* Ti2CuBa2F14 in No. 15: r2SCAN shifted to the HSE06 gap zero-frequency electronic refractive index 1.53, electronic dielectric constant 2.34, 589 nm refractive index 1.54, optical birefringence (λ → ∞) 0.014, birefringence at 589 nm 0.014, Abbe value 70
* RbOsH2Cl8 in P-1: r2SCAN+rVV10 shifted to the HSE06 gap zero-frequency electronic refractive index 2.01, electronic dielectric constant 4.02, 589 nm refractive index 2.25, optical birefringence (λ → ∞) 0.083, birefringence at 589 nm 0.196, E_onset (direct absorption, α = 1/μm) 2.32 eV
* RbK2OsO4 in I-4m2: r2SCAN shifted to the HSE06 gap zero-frequency electronic refractive index 1.90, electronic dielectric constant 3.62, 589 nm refractive index 1.97, optical birefringence (λ → ∞) 0.335, birefringence at 589 nm 0.400, E_onset (direct absorption, α = 1/μm) 2.79 eV
* BeNa2RbF6 in No. 15: r2SCAN shifted to the HSE06 gap zero-frequency electronic refractive index 1.32, electronic dielectric constant 1.73, 589 nm refractive index 1.33, optical birefringence (λ → ∞) 0.129, birefringence at 589 nm 0.154, Abbe value 29
* Zn2TeS in Cm: r2SCAN shifted to the HSE06 gap zero-frequency electronic refractive index 2.55, electronic dielectric constant 6.50, 589 nm refractive index 2.76, optical birefringence (λ → ∞) 0.014, birefringence at 589 nm 0.049, E_onset (direct absorption, α = 1/μm) 2.47 eV
* Ruddlesden–Popper Nb2SrLi2O7 in No. 139: r2SCAN shifted to the HSE06 gap zero-frequency electronic refractive index 2.11, electronic dielectric constant 4.44, 589 nm refractive index 2.17, optical birefringence (λ → ∞) 0.023, birefringence at 589 nm 0.013, Abbe value 23
* ZnIn2Se4 in I-4: r2SCAN+rVV10 shifted to the HSE06 gap zero-frequency electronic refractive index 2.61, electronic dielectric constant 6.80, 589 nm refractive index 2.95, optical birefringence (λ → ∞) 0.036, birefringence at 589 nm 0.047, E_onset (direct absorption, α = 1/μm) 1.99 eV [experimental value: ZnIn2Se4 (I-4): electronic permittivity 6.84 (film, nanostructure, transmittance and reflectance)]
* Li2AsHS4 in No. 31: r2SCAN shifted to the HSE06 gap zero-frequency electronic refractive index 2.06, electronic dielectric constant 4.25, 589 nm refractive index 2.15, optical birefringence (λ → ∞) 0.023, birefringence at 589 nm 0.013, Abbe value 14
* CrLiNa2Br6 in No. 146: r2SCAN+U+rVV10 shifted to the HSE06 gap zero-frequency electronic refractive index 1.85, electronic dielectric constant 3.43, 589 nm refractive index 1.92, optical birefringence (λ → ∞) 0.017, birefringence at 589 nm 0.023, Abbe value 14
* CoY7Cl12 in No. 148: r2SCAN+rVV10 shifted to the HSE06 gap zero-frequency electronic refractive index 2.54, electronic dielectric constant 6.43, 589 nm refractive index 1.68, optical birefringence (λ → ∞) 0.257, birefringence at 589 nm 0.309, E_onset (direct absorption, α = 1/μm) 0.82 eV
* BaGeN2 in No. 122: r2SCAN shifted to the HSE06 gap zero-frequency electronic refractive index 2.34, electronic dielectric constant 5.45, 589 nm refractive index 2.42, optical birefringence (λ → ∞) 0.113, birefringence at 589 nm 0.124, Abbe value 21
* ordered Cs0.25Rb0.75I in No. 65: r2SCAN shifted to the HSE06 gap with spin–orbit coupling zero-frequency electronic refractive index 1.70, electronic dielectric constant 2.89, 589 nm refractive index 1.74, optical birefringence (λ → ∞) 0.001, birefringence at 589 nm 0.001, Abbe value 26